{"compound": "quaternary Heusler CoFeMnGe", "method": "DFT (r2SCAN)", "magnetic moment [Bohr magnetons per atom]": 1.01, "lab value": "saturation moment per atom = 1.05 μB (polycrystal, 3 K, vibrating sample magnetometry)"}
{"compound": "Ti5N2", "space_group": "C2/c", "method": "DFT (r2SCAN)", "magnetic moment [Bohr magnetons per atom]": 0.00}